DFT results

We ran PBEsol on orthorhombic Mo1 Ta1 W1(100) [Fmm2] (slab thickness = 4.8 Å) and found that its density of states within about 0.2 eV of the Fermi level is 1.407 states/eV per atom.
We ran PET-OMAD-S (machine-learned potential) on wurtzite CdSe [P63mc] and found that its volume is 28.2 Å³/atom. Experiment gives it a volume of 28.05 Å³/atom (diffraction).
We ran EAM (force field) on hexagonal Ag3 Au1(0001) [P63/mmc] (slab thickness = 9.6 Å) and found that its surface energy is 0.94 J/m2.
When rhombohedral H4 Hf1 V1 [R-3m] is calculated with PBE (remark: doubtful), the density of states within about 0.4 eV of the Fermi level is 0.438 states/eV per atom and the largest spin moment on one atom is 1.220 μB.
We ran PBE on rhombohedral ordered Ga0.5Al0.5Sb(11-20) [R3m] (slab thickness = 4.4 Å) and found that its electron affinity is 3.81 eV.
We ran PET-OMat-S (machine-learned potential) on marcasite-type iron diphosphide(010) (slab thickness = 8.5 Å) and found that its surface energy is 1.66 J/m2.
We ran r2SCAN+D3(BJ)-ATM on the (11-20) surface of SnGe3 [R3m] (4.2 Å film, hydrogen-capped) and found that its ionization energy is 5.12 eV.
When the (0001) surface of PbTi3 [P63/mmc] (4.7 Å film) is calculated with rSCAN, the density of states within about 0.2 eV of the Fermi level is 1.819 states/eV per atom.
We ran PBE on the (11-20) surface of Y2OTe2 [P-6m2] (8.0 Å film) and found that its calculated band gap is 0.89 eV.
When a slab model of the (001) surface of Mo2 W1 (approx. thickness: 13 Å, orientation: {110} (parent cubic basis), substitution: Ru for outermost Mo) is calculated with PBE, the work function is 4.59 eV.
We ran rVV10 on rhombohedral Ge1 S2 Sb2 Te2 [R3m] and found that its lattice constant a is 4.134 Å, its lattice constant c is 40.23 Å, its density is 5.317 g/cm³, its mean distance to the nearest neighbour is 2.842 Å and its mean spacing of the layers is 13.41 Å.
We ran GW (G₀W₀@PBEsol) on rock-salt MgSe [Fm-3m] and found that its calculated band gap is 2.85 eV. When MgSe (zinc blende, F-43m) is measured, the band gap is 4.05 eV (300 K).
We ran PBE on monoclinic Cd1 Hg5 S5 Se1 [Pm] and found that its density is 6.855 g/cm³, its mean distance to the nearest neighbour is 2.593 Å, its lattice constant a is 7.376 Å, its lattice constant b is 4.263 Å, its lattice constant c is 10.44 Å and its β of the conventional cell is 90.03 °.
We ran PBE on ilmenite-type LN [R-3] and found that its lattice constant a is 5.242 Å and its lattice constant c is 14.43 Å. In the lab, it shows a = 5.212, c = 14.356 Å (powder, Powder X-ray Rietveld refinement).
When AgCuAl2 [P4mm] is calculated with PBEsol, the lattice constant a is 2.801 Å, the lattice constant c is 7.575 Å, the density is 6.297 g/cm³, the mean distance to the nearest neighbour is 2.663 Å and the shortest distance between two atoms is 2.550 Å.
When monoclinic Al5 Mg1 [P2/m] is calculated with PBEsol, the density of states within about 0.4 eV of the Fermi level is 0.381 states/eV per atom.